We ran GGA-PBEsol on InRu2Pa (I4/mmm, No. 139) (under -0.8% of biaxial strain in the (001) plane) and found that its cell parameter a is 4.630 Å and its c-axis length is 6.702 Å.
We ran r²SCAN on the (100) face of Fe2La3B2N3 (I4/mmm, No. 139) (3.6 Å film) and found that its surface energy γ is 1.35 J/m².
When Zr2HfSc (Pnma, No. 62) is calculated with HSE, the density of states within about 0.4 eV of the Fermi energy is 0.651 states/eV per atom.
We ran optPBE-vdW on the (010) face of Sn6Mg5Ca (C2/m, No. 12) (21.5 Å film) and found that its vacuum work function is 3.96 eV.
When a neutral Se vacancy (site 4 of 4) in Pt2SSe2Te (Pm) (24-atom cell, from the pure elements) is calculated with r²SCAN+D3(BJ), the ΔEf is 2.21 eV.
We ran GGA-PBEsol on the (100) face of Co3CsO6 (C2/m, No. 12) (9.4 Å film) and found that its surface energy γ is 0.86 J/m².
We ran r²SCAN+rVV10 on a hafnium dopant on a barium site (6-fold site) in Co5Ba5O14 (P-3m1, No. 164) (1 in 5) and found that its computed largest spacing between adjacent energy levels near the Fermi level is 0.341 eV and its computed energy of the lowest unoccupied state relative to the highest occupied state is 0.341 eV.
We ran GGA-PBEsol on a vanadium dopant on a gallium site in zinc blende gallium arsenide (F-43m, No. 216) (1 in 16) and found that its substitution energy E_sub is 1.42 eV.
When inverse Heusler Fe2CoSi (F-43m) is calculated with HSE, the magnetic moment per atom is 1.53 μB per atom. In the lab, it shows a saturation moment per atom of 1.22 μB (polycrystal, 5 K, SQUID magnetometry at 5 T).
We ran GGA-PBEsol on a film with its surfaces parallel to the (110) planes of AlGd (about 8 Å thick, with In for the outermost Al) and found that its mean NN distance is 3.106 Å, its height difference Δz between the highest and lowest atoms is 5.514 Å and its separation between a replacement atom and the closest atom in the rest of the thin film is 3.108 Å.
When the (110) face of SnAuSb2 (I-42d, No. 122) (9.0 Å film) is calculated with HISS, the computed band gap is 0.19 eV.
When Ga5In2P3Sb4 (Cm, No. 8) is calculated with optB88-vdW, the computed energy of the lowest unoccupied state relative to the highest occupied state is 0.000 eV.
When Co3Ir4Fe (I4/mmm, No. 139) is calculated with PBEsol+DMFT, the largest persistent d-electron local moment in the paramagnet is 1.829 μ_B and the maximum equal-time d-shell moment is 2.398 μ_B.
When the (100) face of NiRhCaSi2 (I-4m2, No. 119) (5.9 Å film) is calculated with HSE, the computed band gap is 0.00 eV.
When VZnMgO4 (Imma, No. 74) is calculated with BEEF-vdW, the computed band gap is 0.00 eV.
When CoCr5 (Cmmm, No. 65) is calculated with r²SCAN (remark: doubtful), the density of states within about 0.2 eV of the Fermi energy is 0.524 states/eV per atom, the near-EF spin polarization is 66.08 % and the maximum local spin moment is 2.074 μ_B.